Simulation summary

mBEEF run on PtAg5 (P4/mmm) finished: cell volume per atom = 16.8 Å^3/atom
DFT (PBEsol) run on monoclinic AgMgCuSe2 (P2/c) finished: cell volume per atom = 21.2 Å^3/atom
DFT (PBEsol) run on tetragonal RhIn2 (I4/mcm) finished: cell volume per atom = 19.5 Å^3/atom
PET-OMat-S (machine-learned potential) run on cubic Nb6TiPt (Pm-3) finished: cell volume per atom = 17.9 Å^3/atom
r2SCAN+SOC run on hexagonal LiZn3 (P6_3/mmc) finished: cell volume per atom = 13.8 Å^3/atom
HSE06+D3(BJ) run on monoclinic YSbS4 (P2/m) finished: cell volume per atom = 23.0 Å^3/atom
DFT (r2SCAN) run on rhombohedral CaTaP2 (R-3m) finished: cell volume per atom = 19.2 Å^3/atom
SCAN+rVV10 run on delafossite LaCuO2, biaxially strained by +1.2% in the (0001) plane finished: cell volume per atom = 18.1 Å^3/atom; vs experimental value: unstrained LaCuO2 (R-3m): volume 18.10 Å³/atom (diffraction)
PBEsol+SOC run on D022 TaAl3, biaxially strained by -1.5% in the (100) plane finished: cell volume per atom = 15.2 Å^3/atom; vs experimental value: unstrained TaAl3 (I4/mmm): volume 15.75 Å³/atom (293 K, diffraction)
hybrid DFT (HSE06) run on monoclinic AgSn2Bi3 (Cc) finished: cell volume per atom = 37.3 Å^3/atom
DFT (PBEsol) run on trigonal HgMg3S2Te2 (P3m1) finished: cell volume per atom = 28.0 Å^3/atom
DFT (PBEsol) run on orthorhombic Na3SbS2Se2 (Fmm2) finished: cell volume per atom = 24.2 Å^3/atom
r2SCAN+rVV10 run on monoclinic IrBr3 (C2/m) finished: cell volume per atom = 26.2 Å^3/atom; vs experimental value: volume 25.96 Å³/atom (diffraction)
PET-OMat-S (machine-learned potential) run on rhombohedral CsK3BeBi2 (R3m) finished: cell volume per atom = 46.1 Å^3/atom
DFT (r2SCAN) run on monoclinic YSc5C4 (C2/m) finished: cell volume per atom = 17.5 Å^3/atom
DFT (r2SCAN) run on Li2CdTiO4 (I-4) finished: cell volume per atom = 12.2 Å^3/atom